Computed values

At the PBE0 level, CdV2O6 in C2/m, no. 12 shows a theoretical smallest direct gap of 4.835 eV.
At the r2SCAN+rVV10 level, VWCrN3 in P3m1, no. 156 (in the unit cell of TaWCrN3) shows a density of states within about 0.2 eV of the Fermi level of 0.174 states/eV per atom, a spin polarisation near the Fermi level of 34.40 % and a largest spin moment on one atom of 3.602 μB.
At the PET-OMAD-S (machine-learned potential) level, Li2TaNbO6 in R3, no. 146 (+1% uniaxial deformation along [0001]) shows an energy relative to the unstrained cell of 0.691 meV/atom and a uniaxial stress, positive in tension of 2.070 GPa.
At the MACE-MPA-0 (machine-learned potential) level, Nb2AsP in Imm2, no. 44 (+1% [100] uniaxial strain, lateral dimensions fixed) shows a lowest optical phonon at the zone centre (negative if imaginary) of 120.9 cm⁻¹.
At the AM05 level, NiAs-type MgS shows a theoretical smallest direct gap of 3.544 eV.
At the revPBE level, Y3AlAs4 in P3m1, no. 156 (under an applied pressure of 8 GPa) (remark: doubtful: the cell's symmetry or starting geometry may have kept it from a lower structure) shows a volume of 26.1 Å³ per atom.
At the PBE+D2 level, GeSiC2 in P-6m2, no. 187 (under an applied pressure of 2 GPa) shows a theoretical band gap of 1.14 eV.
According to GGA-PBEsol, CdBeF4 in Cmmm, no. 65 has an electron effective mass of 0.52 electron masses.
According to GGA-PBEsol, Mg2CdWTe6 in I4/m, no. 87 has a density of 6.275 g/cm³, a mean distance to the nearest neighbour of 2.797 Å, a lattice constant a of 7.210 Å, a lattice constant c of 11.31 Å and a shortest distance from W to another atom of 2.649 Å.
Experimentally, GaAs (F-43m) at ambient pressure has a band gap of 1.42 eV (298 K, direct). According to HSE, wurtzite GaAs in P63mc (at 2 GPa) has a theoretical band gap of 1.55 eV.
At the LDA level, a freestanding sheet of TaTeSe shows a density of states within about 0.2 eV of the Fermi level of 0.909 states/eV per atom.
According to LDA, ZrV5CN5 in P3m1, no. 156 has a density of states within about 0.4 eV of the Fermi level of 0.470 states/eV per atom.
At the GGA-PBEsol level, Ru3Si2 in P-6m2, no. 187 shows a density of states within about 0.2 eV of the Fermi level of 1.017 states/eV per atom.
At the GGA-PBEsol level, GaY3N4 in P3m1, no. 156 shows a lowest optical phonon at the zone centre (negative if imaginary) of 93.35 cm⁻¹.
At the PET-OMAD-S (machine-learned potential) level, Mo2PtAg in Pmm2, no. 25 shows a lowest optical phonon at the zone centre (negative if imaginary) of 88.96 cm⁻¹.
At the GGA-PBE level, Fe2Ni in Cmcm, no. 63 shows a volume of 11.5 Å³ per atom.
At the GGA-PBE level, Cs2NaAuCl6 in I4/mmm (at 3 GPa) shows a lattice constant a of 7.062 Å, a lattice constant c of 11.15 Å, a density of 4.173 g/cm³, a mean distance to the nearest neighbour of 2.626 Å, a shortest distance from Cs to its first shell of neighbours of 3.539 Å and a longest distance from Cs to its first shell of neighbours of 3.746 Å.
At the SCAN level, Pb2SnHfO6 in P4mm, no. 99 (remark: doubtful: it includes the strain energy of another functional's geometry) shows an energy relative to the P4/mmm structure of -28.42 meV/atom.
In experiments on unstrained Sc (P63/mmc), the volume is 24.97 Å³/atom (diffraction). According to PET-MAD-S 1.6 (machine-learned potential), Sc in R-3m, no. 166 (under biaxial strain of +1% in the (0001) plane) has a volume of 25.7 Å³ per atom.
In the lab, Sc2O3 (Ia-3) shows a band gap of 6.3 eV. At the LDA level, Sc2O3 in P-3m1 shows a theoretical band gap of 3.42 eV.
At the r²SCAN level, FeNiW2O8 in C2/m, no. 12 shows a magnetic moment of 0.50 μB per atom.
At the GGA-PBE level, In3AlAs2P2 in Amm2, no. 38 shows a lattice constant a of 4.217 Å, a lattice constant b of 8.403 Å, a lattice constant c of 11.91 Å, a density of 4.591 g/cm³ and a mean distance to the nearest neighbour of 2.525 Å.
At the vdW-DF-cx level, Hf2ZrSiO8 in I-4m2 (+1.5% biaxial strain in the (001) plane) shows an electron effective mass of 0.60 electron masses.
At the GGA-PBEsol level, Y2InGaO6 in P-6m2, no. 187 (under biaxial strain of +2% in the (0001) plane) shows a hole mass (harmonic mean over directions) of 1.080 m_e, an energy relative to the unstrained cell of 6.490 meV/atom and a mean in-plane stress, positive in tension of 3.957 GPa.
At the PBE+D3(BJ) level, InB3N3As in Pmm2, no. 25 (under an applied pressure of 0.5 GPa) shows a lattice constant a of 2.609 Å, a lattice constant b of 6.650 Å, a lattice constant c of 8.250 Å, a density of 3.065 g/cm³, a mean distance to the nearest neighbour of 1.554 Å and a shortest distance from In to its first shell of neighbours of 2.214 Å.
At the GGA-PBEsol level, CrNbCN in R3m shows a density of states within about 0.2 eV of the Fermi level of 0.352 states/eV per atom, a mean Fermi velocity of 3.648 10⁵ m/s, a spin polarisation near the Fermi level of -8.34 % and a largest spin moment on one atom of 1.758 μB.
According to non-SCC DFTB (tight binding), stishovite (SiO2) (under +4.5% shear between [001] and [110]) has an energy relative to the unstrained cell of 13.33 meV/atom and a shear stress of 12.70 GPa.
According to r²SCAN, a sheet of Sn2GeCdO4 has a lowest optical phonon at the zone centre (negative if imaginary) of -192.9 cm⁻¹.
At the GGA-PBEsol level, Heusler Co2MnSi in Fm-3m, no. 225 (remark: doubtful) shows a density of states within about 0.2 eV of the Fermi level of 0.294 states/eV per atom, a shear modulus (Hill average) of 118.1 GPa, a Young's modulus (Hill average) of 305.4 GPa, an elastic constant C11 of 347.4 GPa, an elastic constant C12 of 195.7 GPa and a Poisson's ratio (Hill average) of 0.293.
According to GGA-PBEsol, SrZn2Ga2 in P4/nmm, no. 129 (remark: doubtful: it includes the strain energy of another functional's geometry) has a formation energy of -0.36 eV per atom.
According to SevenNet-0 (machine-learned potential), CoNi2Al6 in P-3m1, no. 164 has a lowest optical phonon at the zone centre (negative if imaginary) of 101.8 cm⁻¹.
At the GGA-PBEsol level, LaAlO3 in Imma, no. 74 (under biaxial strain of -1% in the (001) plane) shows a longest distance from La to its first shell of neighbours of 2.938 Å and a strain normal to the (001) plane of 0.569 %.